First-principles data

| crystal | symmetry | system | functional | remark | result | lab value |
|---|---|---|---|---|---|---|
| NiSi | - | thin film exposing the (100) face, thickness of about 8 Å, with substitution of the outermost Si by Al | PBEsol | - | average distance from each atom to its closest neighbor 2.280 angstrom; thickness d from the bottommost to the topmost atom 6.831 angstrom; d_NN between a substituted site and the rest of the film 2.332 angstrom | - |
| ordered Hf0.5Zr0.5SiO4 | I-4m2 | Bi incorporated on the Hf sublattice, on 1 of 4 sublattice sites | SevenNet-0 (machine-learned potential) | - | energy of substitution 8.27 eV | - |
| (101) TlGaTe2 surface | I4/mcm | 10.5-Å-thick slab | HSE06@PBE | - | calculated direct gap E_g,dir 1.378 eV | - |
| W3GeSi5 | Cm | In substituting for Si (site 5 of 5), 1 in 15 | r2SCAN | - | density of electronic states g(E) within roughly 0.4 eV on either side of the Fermi level 0.168 states/eV per atom | - |
| L12 CuNi3 | - | - | r2SCAN | doubtful | net magnetization 0.42 Bohr magnetons per atom | - |
| Sc2InN3 | P-3m1 | (10-10) surface, 8.4 Å film | PBEsol | - | surface formation energy 2.91 J/m² | - |
| (001) CoNiGeSi surface | P21 | 4.5-Å-thick slab | PBEsol | - | surface formation energy 1.21 J/m² | - |
| Ag2Al5 | R-3m | - | SevenNet-0 (machine-learned potential) | - | formation energy 0.00 eV/atom | - |
| wurtzite BeO | P63mc | neutral F interstitial defect, 36-site supercell, μ_Be at the Be-rich limit | SevenNet-0 (machine-learned potential) | - | formation energy E_f 2.94 eV | - |
| A15 Cr3Si | - | neutral Cr vacancy, periodic cell with 32 atoms | PBEsol | - | density of electronic states g(E) within roughly 0.4 eV on either side of the Fermi level 0.725 states/eV per atom; total magnetic moment per cell 0.036 μB; largest atomic spin magnetic moment 0.029 μB | - |
| (010) ordered Cd0.75Zn0.25O surface | C2/m | 4.9-Å-thick slab | r2SCAN0+D4 | doubtful: the step to a band edge, which was taken from another method's bands, may not hold here | calculated band-gap energy 1.10 eV | bulk Cd0.75Zn0.25O (alloy, Fm-3m): optical gap = 2.8 eV |
| TaSnSe4 | P2/m | - | r2SCAN | - | density of electronic states g(E) within roughly 0.2 eV on either side of the Fermi level 0.395 states/eV per atom | - |
| ordered Hg0.5Zn0.5Ga2S4 | P1 | neutral S vacancy (site 2 of 4), periodic cell with 28 atoms | PBE | - | avg. 1NN radial relaxation around the defect (+ outward, − inward) -0.116 angstrom; largest host-atom relaxation distance 0.443 angstrom | - |
| (001) tetragonal GeO2 surface | - | 5.8-Å-thick slab | r2SCAN | - | surface formation energy 1.40 J/m² | - |
| GeSnSiN4 | Pm | - | PBEsol | - | mixing energy relative to GeSi2N4 and GeSn2N4 in the Pm structure 35.06 meV atom⁻¹ | - |
| HfMoSe3Te | P3m1 | neutral Mo vacancy, periodic cell with 24 atoms | PBE | doubtful | density of electronic states g(E) within roughly 0.4 eV on either side of the Fermi level 0.747 states/eV per atom | - |
| (001) RuRh surface | C2/m | 18.5-Å-thick slab | PET-MAD-S 1.6 (machine-learned potential) | - | surface formation energy 2.69 J/m² | - |
| (100) ZrGeSb surface | P4/nmm | 9.5-Å-thick slab | PBEsol | - | surface formation energy 1.52 J/m² | - |
| (001) ε-FeSi surface | P213 | 8.9-Å-thick slab | SCAN | doubtful: it includes the strain energy of another functional's geometry | surface formation energy 2.85 J/m² | - |
| HgZnS2 | R3m | neutral Hg vacancy (site 1 of 2), 32-atom cell, from the pure elements | MACE-MPA-0 (machine-learned potential) | - | formation energy E_f 1.48 eV | - |
| As2SeS2 | Cm | - | PET-MAD-S 1.6+D3(BJ) (machine-learned potential) | - | formation energy -0.17 eV/atom | - |
| ordered LaCI0.5Br0.5 | Cm | - | PBE+D3(BJ) | - | avg. interlayer spacing 10.32 angstrom | - |
| TiTaCN | R3m | O incorporated on the N sublattice, on 1 of 7 sublattice sites | PBEsol | - | density of electronic states g(E) within roughly 0.4 eV on either side of the Fermi level 0.338 states/eV per atom | - |
| (100) ordered CdS0.8Se0.2 surface | Imm2 | 6.2-Å-thick slab | PBEsol+D3 | - | ionization potential (IP) 5.88 eV | - |